Computed values

formula; symmetry; case; expt.; method; remark; result
ZrRhSb; F-43m; +1% biaxial strain in the (110) plane; -; SCAN+rVV10; -; "energy relative to the unstrained cell 3.412 meV/atom; mean in-plane stress, positive in tension 2.757 GPa"
MgHg2Cd3S3Te3; P31m; -; -; SevenNet-l3i5 (machine-learned potential); -; formation energy -0.48 eV/atom
Pb4CdSTe4; R3m; [11-20], [1-100] shear strain component = +3.6%; -; HSE; -; "mean distance to the nearest neighbour 3.031 Å; shortest distance from Pb to its first shell of neighbours 2.906 Å; longest distance from Pb to its first shell of neighbours 3.354 Å"
Mg2NBr; R-3m; -; -; WC; -; electron effective mass 0.19 m_e
Fr2NbSeCl5; I4mm; +3% axial strain in the [001] direction; -; GGA-PBEsol; -; "energy relative to the unstrained cell 0.915 meV/atom; uniaxial stress, positive in tension 0.316 GPa"
CaTiSb2; R3m; -; -; MS0; -; formation energy -0.65 eV/atom
cinnabar (HgS); P3221; -; "C44 21.4 GPa (cinnabar, single crystal), longitudinal speed of sound 2.4 km/s (cinnabar), transverse speed of sound 1.27 km/s (cinnabar); HgS (phase not stated): Debye temperature 152 K (calorimetric, extrapolated to 0 K)"; GGA-PBEsol; -; "elastic constant C44 18.18 GPa; Poisson's ratio (Hill average) 0.242; longitudinal speed of sound in a polycrystal 2.236 km/s; transverse speed of sound in a polycrystal 1.305 km/s; elastic Debye temperature 150.8 K"
LaSc2In2Ga; I4/mmm; -; -; vdW-DF-cx; doubtful: it includes the strain energy of another functional's geometry; formation energy -0.52 eV/atom
W3Te4; P63/m; +3% axial strain in the [1-100] direction; -; HSE; -; volume 24.1 Å³/atom
La2CuSi; Amm2; -; -; GGA-PBEsol; -; formation energy -0.46 eV/atom
ordered NbAs0.5P0.5; Imm2; -; -; BEEF-vdW; -; volume 16.9 Å³/atom
Ti2SSeTe2; Pm; -; -; optB88-vdW; without LO-TO splitting; highest zone-center phonon 327 cm-1
Ga3PAsBi; Imm2; -; -; r²SCAN; -; formation energy -0.25 eV/atom
Mg2PbS3; P-3m1; +1% biaxial strain in the (0001) plane; -; r²SCAN; -; calculated smallest direct gap 2.314 eV
VZn5; Cmmm; -; -; GGA-PBEsol; -; elastic Debye temperature 387.8 K
YSI; R-3m; -; -; TM; doubtful: it includes the strain energy of another functional's geometry; formation energy -2.00 eV/atom
Ca2NiPd; Fm-3m; -; -; GGA-PBEsol; -; "density of states within about 0.2 eV of the Fermi level 0.424 states/eV per atom; mean Fermi velocity 4.192 10⁵ m/s; shear modulus (Hill average) 20.81 GPa; Young's modulus (Hill average) 55.92 GPa; elastic constant C11 75.67 GPa; elastic constant C12 51.35 GPa"
CrCu3; Fm-3m; -; -; rSCAN; not the ground state; "density of states within about 0.2 eV of the Fermi level 0.387 states/eV per atom; mean Fermi velocity 6.876 10⁵ m/s; spin polarisation near the Fermi level -10.77 %; largest spin moment on one atom 3.287 μB"
Mg2AgAlS4; I-42m; -; -; GGA-PBEsol; -; volume 21.6 Å³/atom
Rh2ZnSi2; P4/mbm; -; -; r²SCAN; -; formation energy -0.46 eV/atom
ordered Si0.75Ge0.25TeI; P1; -2.25% biaxial (010) strain at constant perpendicular cell length; -; sX-LDA; -; calculated band gap 0.96 eV
alpha-quartz GeO2; P3121; [1-100], [11-20] shear strain component = +6.75%; "unstrained GeO2 (P42/mnm): electronic permittivity 4.1 (in the basal plane); unstrained GeO2 (quartz, P3121): refractive index 1.735"; GGA-PBEsol; -; "lowest optical phonon at the zone centre (negative if imaginary) 111.7 cm⁻¹; mean electronic relative permittivity 3.217; long-wavelength refractive index (mean over directions) 1.794"
cubic Hf3N4; -; +3% axial strain in the [110] direction; -; GGA-PBEsol; without LO-TO splitting; highest zone-center phonon 675 cm-1
ordered ZnTe0.5S0.5; P1; -; -; r2SCAN+D3(BJ); -; "density 4.936 g/cm³; mean distance to the nearest neighbour 2.396 Å; lattice constant a 7.029 Å; lattice constant b 7.046 Å; lattice constant c 7.181 Å; mean distance from Te to its 4 nearest neighbours 2.670 Å"
SrGeO2; Pmmn; -; -; r²SCAN; -; volume 19.5 Å³/atom
NbAs; I41md; [100], [001] shear strain component = +1.8%; -; r²SCAN; -; "mean distance to the nearest neighbour 2.618 Å; shortest distance from As to its first shell of neighbours 2.611 Å; longest distance from As to its first shell of neighbours 2.639 Å"
magnesite (MgCO3); -; -; C44 54.8 GPa (ultrasonic), Poisson's ratio 0.25, longitudinal speed of sound 8.241 km/s (calcite type, 298 K, Hill average of single-crystal stiffnesses, ultrasonic pulse), transverse speed of sound 4.75 km/s (magnesite), Debye temperature 746.8 K (single crystal, 298 K, from elastic constants, Hill average from single-crystal elastic constants, ultrasonic pulse); PET-OMAD-S (machine-learned potential); -; "elastic constant C44 57.27 GPa; Poisson's ratio (Hill average) 0.230; longitudinal speed of sound in a polycrystal 8.299 km/s; transverse speed of sound in a polycrystal 4.913 km/s; elastic Debye temperature 770.2 K"
CdHg3Se2STe; Cm; -; -; Stillinger-Weber (force field); -; bulk modulus 52 GPa
Ti2CuPd5; I4/mmm; -; -; EAM (force field); -; elastic Debye temperature 265.9 K
monoclinic Ga2O3; -; -0.8% axial strain in the [100] direction; unstrained Ga2O3 (β, C2/m): thermal conductivity 0.2 W/(cm K), or 20 W/(m K); PET-MAD-S 1.6 (machine-learned potential); -; "mean lattice thermal conductivity at 300 K 16.31 W/(m K); mean lattice thermal conductivity at 300 K with a single isotope of each element 16.48 W/(m K)"
MgHf2Ir3; P4/mmm; -; -; GGA-PBEsol; -; formation energy -0.76 eV/atom
Pb3SrTa2O9; P63/m; -; -; GGA-PBEsol; -; volume 15.8 Å³/atom